DFT results

With SevenNet-0 (machine-learned potential), we obtain for tetragonal O$_3$SrZr an average volume per atom of 14.4 A^3/atom. As measured, O3SrZr (Pnma) has a volume of 13.79 Å³/atom (diffraction).
Calculations on Si$_7$Sn (space group Pmm2, no. 25) with SevenNet-l3i5 (machine-learned potential) yield a bulk modulus B of 74 GPa.